First-principles data

Within DFT-PBEsol, Pb2ZnS2Se (space group Cmc21) (on the lattice of Cd2ZnS2Se) is found to have a theoretical bandgap energy of 0.71 eV.
tetragonal BaLa2O2 (space group I4/mmm) was studied in AM05 (remark: doubtful: it relaxed to a cell whose proportions differ from the given one's by over 8%), where its cell volume per atom equals 31.8 Å3/atom.
MgHgPbSnTe4 (space group P2/m) was studied in MACE-MPA-0 (machine-learned potential), where its B0 equals 40 GPa.
Within DFT-PBEsol, trigonal Nb2Ni3Si4 (space group P-3m1) is found to have a cell volume per atom of 14.2 Å3/atom.
Within PET-OMAD-S (machine-learned potential), orthorhombic AsCMo3 (space group Cmcm) is found to have a B0 of 216 GPa.
Within DFT-HSE06, monoclinic H7SrTa (space group P2_1/m) is found to have a cell volume per atom of 9.9 Å3/atom.
Sc2InSe (space group R3m) was studied in DFT (LDA), where its density of electronic states g(E) within roughly 0.2 eV on either side of the Fermi level equals 0.691 states/eV per atom and its average Fermi velocity equals 3.277 10⁵ m/s.
cubic ReSTe (space group F-43m) was studied in DFT-PBEsol, where its cell volume per atom equals 21.0 Å3/atom. When it is measured, the volume is 21.11 Å³/atom (296 K, diffraction).
TiAlB4 (space group P6/mmm) (-3% biaxial strain in the (11-20) plane) was studied in DFT-r2SCAN, where its cell volume per atom equals 8.0 Å3/atom.
rhombohedral CrTa7 (space group R-3m) was studied in SevenNet-l3i5 (machine-learned potential), where its G_VRH equals 29.01 GPa, its aggregate Young's modulus Y (VRH) equals 83.02 GPa, its second-order elastic constant C11 equals 230.9 GPa, its second-order elastic constant C12 equals 169.7 GPa, its second-order elastic constant C13 equals 190.5 GPa and its second-order elastic constant C33 equals 246.0 GPa.
Within r2SCAN+D3(BJ), tetragonal INpO (space group P4/nmm) is found to have a largest on-site spin moment of 3.356 Bohr magnetons.
orthorhombic CoNiSc2Zn2 (space group Pmna) was studied in WC, where its theoretical bandgap energy equals 0.00 eV.